Calculations on PtNaF$_6$ (No. 149) with r2SCAN meta-GGA yield a computed band gap of 0.08 eV.
Calculations on OsYH$_5$ (No. 63) with HSE06 hybrid DFT yield a computed band gap of 2.54 eV.
When VO2 (monoclinic) is measured, the band gap is 0.6 eV (semiconducting phase, approximate value). With HSE06 hybrid DFT, we obtain for VO$_2$ (vanadium dioxide) (No. 12) a computed band gap of 1.90 eV.
Measurements on SrSiN2 (P21/c) find an optical gap of 4.2 eV (roughly, at an unstated temperature). With HSE06 hybrid DFT, we obtain for SrSiN$_2$ (No. 33) a computed band gap of 4.33 eV.
With HSE06 hybrid DFT, we obtain for GaInNiF$_6$ (No. 149) a computed band gap of 4.34 eV.
With HSE06 hybrid DFT, we obtain for PuHfCl6 (C2/m) a computed band gap of 0.00 eV.
With r2SCAN+rVV10, we obtain for Y10Os2Br15 (P-1) a computed band gap of 0.00 eV.
When AuSe (C2/m) is measured, the band gap is 0.7 eV (β, bulk). With HSE06 hybrid DFT, we obtain for beta-gold monoselenide a computed band gap of 0.00 eV.
With r2SCAN meta-GGA, we obtain for Sn$_5$Nb (No. 51) a computed band gap of 0.00 eV.
Calculations on ZnGeTeO$_6$ (No. 163) with r2SCAN meta-GGA yield a computed band gap of 2.72 eV.
With HSE06 hybrid DFT, we obtain for C$_{34}$H$_{32}$CoN$_6$O$_6$ (No. 2) a computed band gap of 2.24 eV.
Calculations on C$_{14}$H$_{32}$B$_2$CoO$_{18}$ (No. 2) with HSE06 hybrid DFT yield a computed band gap of 3.93 eV.
Calculations on NaOH (P21/m) with HSE06 hybrid DFT yield a computed band gap of 5.37 eV.
With GW (G0W0 from HSE06), we obtain for Ge5TeSe4 (C2/m) a computed band gap of 0.43 eV.
As measured, Mg3Bi2 (amorphous) has an optical gap of 0.26 eV (film, 85 K, as deposited, unannealed, optical absorption). Calculations on Mg$_3$Bi$_2$ (magnesium bismuthide) (No. 167) with HSE06 hybrid DFT yield a computed band gap of 0.00 eV.
Calculations on TlErMo2O8 (P-3m1) with HSE06 hybrid DFT (remark: 4f levels left out) yield a computed band gap of 5.06 eV.
In experiments on MgO (Fm-3m), the band gap is 7.8 eV (direct). Calculations on rock-salt magnesium oxide with GW (G0W0 from r2SCAN) yield a computed band gap of 8.12 eV.
With HSE06 hybrid DFT, we obtain for C$_{26}$H$_{48}$Cl$_2$P$_2$Pd (No. 1) a computed band gap of 4.39 eV.
Calculations on C$_{44}$H$_{26}$ (No. 2) with HSE06 hybrid DFT yield a computed band gap of 2.43 eV.
With HSE06 hybrid DFT, we obtain for Pt$_2$NiS$_4$ (No. 227) a computed band gap of 0.51 eV.
Calculations on Au$_3$MgCa$_3$ (No. 63) with r2SCAN meta-GGA yield a computed band gap of 0.00 eV.
Calculations on NiHfTe (Cmcm) with HSE06 hybrid DFT yield a computed band gap of 0.00 eV.
Calculations on GaH$_2$P$_3$O$_{10}$ (No. 14) with HSE06 hybrid DFT yield a computed band gap of 7.39 eV.
With r2SCAN+U, we obtain for NiZnF$_5$ (No. 14) a computed band gap of 1.32 eV.
Calculations on Fe$_3$Ta$_2$Ge (No. 194) with HSE06 hybrid DFT yield a computed band gap of 0.00 eV.
With HSE06 hybrid DFT, we obtain for Al(NO$_3$)$_3$·6H$_2$O (No. 15) a computed band gap of 5.70 eV.
Calculations on Na$_2$GeOS$_2$ (No. 36) with r2SCAN meta-GGA yield a computed band gap of 3.03 eV.
Calculations on CaSr$_2$Ge$_2$N$_2$ (No. 11) with HSE06 hybrid DFT yield a computed band gap of 0.00 eV.
Calculations on Ag$_3$IO$_6$ (No. 12) with HSE06 hybrid DFT yield a computed band gap of 0.90 eV.
Calculations on ScCr2Pd9 (P4/mmm) with r2SCAN meta-GGA yield a computed band gap of 0.00 eV.
With HSE06 hybrid DFT, we obtain for TaBaLiS$_4$ (No. 11) a computed band gap of 3.07 eV.
With HSE06 hybrid DFT, we obtain for Sc$_2$Co$_2$O$_7$ (No. 88) a computed band gap of 2.30 eV.